Computed values

[hybrid DFT (HSE06)] clinocervantite (SbO2): computed bandgap = 3.59 eV [experimental value: SbO2 (Pna21): band gap 3.26 eV (powder, UV-vis absorption at room temperature)]